DFT results

compound, space group, functional, atomic volume [Å³ per atom], expt.
BaCaMgSe3, Cmcm, r²SCAN+rVV10, 28.1, -
Sr₂TmSbO₆, No. 14, r2SCAN meta-GGA, 13.8, -
Fe6Al5, C2/m, r2SCAN meta-GGA, 13.0, -
PdCu₂Au, No. 59, r2SCAN meta-GGA, 13.8, -
Tl2U2ZrSe6, C2/m, r²SCAN+rVV10, 30.4, -
K₂MoCl₆, No. 12, r²SCAN+U+rVV10, 26.0, K2MoCl6 (Fm-3m): volume = 26.55 Å³/atom (diffraction)
Sm6Co2In, Immm, r2SCAN meta-GGA, 26.8, -
Tl₂Bi₂NpS₆, No. 12, r²SCAN+rVV10, 28.6, -